First-principles data

Q: What does DFT (PBEsol) give for Al₄Ni₅W [#123] ((001) plane strained biaxially by -1.5%)?
A: The V/N is 12 Å³ per atom.

Task: estimate the r2SCAN+D3(BJ) result for NiNO₂F₆ [#65].
Answer: V/N 11 Å³ per atom

Q: What does MACE-MPA-0 (machine-learned potential) give for W₃Ti₃C₄ [#156]?
A: The V/N is 12 Å³ per atom.

Task: estimate the optB88-vdW result for Sn₃Ti₃Sc₂Zr [#38].
Answer: V/N 22 Å³ per atom

Q: What does PET-OMat-S (machine-learned potential) give for Nd2FeCrO6 [P4/mmm]?
A: The V/N is 12 Å³ per atom.

Q: What does hybrid DFT (HSE06) give for AlInZn₃Te₆ [#146]?
A: The V/N is 31 Å³ per atom.

Q: What does r2SCAN+D3(BJ) give for C₁₂H₁₀N₂Te₂ [#1] (under 4.5 GPa)?
A: The V/N is 10 Å³ per atom.

Task: estimate the PET-OMAD-S (machine-learned potential) result for molybdenum trichloride [#221] (under 0.5 GPa).
Answer: V/N 26 Å³ per atom
In the lab, MoCl3 (C2/c) at ambient pressure shows a volume of 22.32 Å³/atom (diffraction).

Q: What does WC give for Cs3SbBr6 [Fm-3m]?
A: The V/N is 43 Å³ per atom.

Task: estimate the Stillinger-Weber (force field) result for Hg5CdS3Se3 [P3m1].
Answer: V/N 26 Å³ per atom

Task: estimate the GFN1-xTB (tight binding) result for AlGaPAs [#156] ((0001) plane strained biaxially by -1.5%).
Answer: V/N 22 Å³ per atom

Q: What does PET-OMat-S (machine-learned potential) give for Zn₃Pt₂Nd [#191]?
A: The V/N is 18 Å³ per atom.